Calculated properties

## BiI (P6₃/mmc, hexagonal)
GGA-PBE results
remark: doubtful: it includes the strain energy of another functional's geometry
formation energy: 0.32 eV/atom
expt.: BiI (C2/m): formation enthalpy = -13.33 kcal/mol (298 K)

## wurtzite LiCl
GW (G₀W₀@PBE) results
calculated smallest direct gap: 8.922 eV
expt.: LiCl (NaCl structure, Fm-3m): band gap = 9.5 eV (approximate value)

## Fe₂BiTiO₆ (R3, rhombohedral), uniaxially strained by +0.8% along [11̄00]
GGA-PBEsol results
remark: not the ground state
volume: 11.5 Å³/atom

## TiHfY₂O₇ (Cm, monoclinic), biaxial ε_∥ = +0.5%, (100) plane
GGA-PBE results
hole mass (harmonic mean over directions): 1.534 m_e

## Sn₈AuPd (C222, orthorhombic), biaxial ε_∥ = +2%, (001) plane
GGA-PBEsol results
density of states within about 0.2 eV of the Fermi level: 0.467 states/eV per atom

## PbSi₇C₈ (P3m1, trigonal), uniaxially strained by -1% along [0001]
MACE-MPA-0 (machine-learned potential) results
energy relative to the unstrained cell: 1.451 meV/atom
uniaxial stress, positive in tension: -4.112 GPa

## Zn2GeSnO6 (R3)
MACE-MPA-0+D3(BJ) (machine-learned potential) results
bulk modulus: 162 GPa

## fcc Ag
r²SCAN results
volume: 17.3 Å³/atom
expt.: volume = 17.06 Å³/atom (diffraction)

## Sn₂HfBa₃O₉ (P4/mmm, tetragonal)
r²SCAN results
hole mass (harmonic mean over directions): 1.568 m_e

## In2GaSb3 (P3m1), +4.5% biaxial strain in the (10-10) plane
LDA results
density of states within about 0.2 eV of the Fermi level: 0.066 states/eV per atom

## SnGeO₄ (Cmmm, orthorhombic), uniaxially strained by +1% along [001]
GGA-PBE results
lattice constant a: 6.497 Å
lattice constant b: 6.626 Å
lattice constant c: 3.114 Å
density: 6.325 g/cm³
mean distance to the nearest neighbour: 1.952 Å
shortest distance from Sn to its first shell of neighbours: 2.058 Å

## AuLi2AsO4 (P-42m)
GGA-PBE results
remark: doubtful
hole mass (harmonic mean over directions): 3.455 m_e